DFT results

tetragonal NaNd(SeO4)2 [I-4m2]
functional: r2SCAN
atomic volume: 14.1 Å3/atom

orthorhombic RbCd2F5 [Immm]
functional: r2SCAN
atomic volume: 15.1 Å3/atom

RaPH [R3m]
functional: r2SCAN+rVV10
atomic volume: 26.7 Å3/atom

tetragonal USbS [P4/nmm]
functional: r2SCAN
atomic volume: 24.7 Å3/atom

orthorhombic C4H8N2O5 [Pnma]
functional: r2SCAN+rVV10
atomic volume: 8.4 Å3/atom
measured: volume 9.20 Å³/atom (220 K, diffraction)

UBr3F [C2/m]
functional: r2SCAN+rVV10
atomic volume: 29.2 Å3/atom

cubic Cs2LiAlBr6 [Fm-3m]
functional: r2SCAN+rVV10
atomic volume: 29.6 Å3/atom

CaGeP2 [C2/c]
functional: r2SCAN
atomic volume: 22.5 Å3/atom

LaPdAl5 [P4/mmm]
functional: r2SCAN
atomic volume: 19.6 Å3/atom

orthorhombic Ca5Zr3F22 [P2_12_12]
functional: r2SCAN
atomic volume: 12.2 Å3/atom
measured: volume 12.21 Å³/atom (296 K, diffraction)

triclinic C14H17N3O4 [P-1]
functional: r2SCAN+rVV10
atomic volume: 8.8 Å3/atom

rhombohedral NiRh2IrAl4 [R-3m]
functional: r2SCAN
atomic volume: 13.0 Å3/atom

trigonal KNaPuF6 [P-31c]
functional: r2SCAN
atomic volume: 18.5 Å3/atom

Zr2Pd3 [Cmcm]
functional: r2SCAN
atomic volume: 17.8 Å3/atom

TiFeGe2 [P4/nmm]
functional: r2SCAN
atomic volume: 14.9 Å3/atom

orthorhombic BaAg2AsSe4 [I222]
functional: r2SCAN+rVV10
atomic volume: 26.8 Å3/atom

CaMgAsBr [R-3m]
functional: r2SCAN+rVV10
atomic volume: 26.6 Å3/atom

orthorhombic Sc5Ge2Se2 [Cmce]
functional: r2SCAN
atomic volume: 19.8 Å3/atom

Ba2GaAl4Si3 [P-4m2]
functional: r2SCAN
atomic volume: 22.1 Å3/atom

monoclinic Ba3Mg2In4 [C2/m]
functional: r2SCAN
atomic volume: 34.8 Å3/atom

tetragonal Ti8Co3Al4 [P-4m2]
functional: r2SCAN
atomic volume: 15.4 Å3/atom

cubic Pt2Zn11 [I-43m]
functional: r2SCAN
atomic volume: 14.2 Å3/atom

monoclinic La10Ge3Se7 [C2/m]
functional: r2SCAN+rVV10
atomic volume: 29.0 Å3/atom

monoclinic K2Mg3F8 [C2/m]
functional: r2SCAN
atomic volume: 14.7 Å3/atom

La6Cu2Ag [Immm]
functional: r2SCAN
atomic volume: 29.8 Å3/atom

cubic Sr4Cu6F19 [I23]
functional: r2SCAN+U
atomic volume: 12.7 Å3/atom

LaPdCuGa [R3m]
functional: r2SCAN
atomic volume: 20.3 Å3/atom

rhombohedral BaRh12B6 [R-3m]
functional: r2SCAN
atomic volume: 12.8 Å3/atom

monoclinic Sr2CaSnSe4 [P2/m]
functional: r2SCAN+rVV10
atomic volume: 28.6 Å3/atom

rhombohedral Pu(NO2)3 [R3m]
functional: r2SCAN+U
atomic volume: 12.6 Å3/atom

rhombohedral GdCoH6 [R-3m]
functional: r2SCAN
atomic volume: 7.5 Å3/atom

rhombohedral Ni2IrPdAl4 [R-3m]
functional: r2SCAN
atomic volume: 12.9 Å3/atom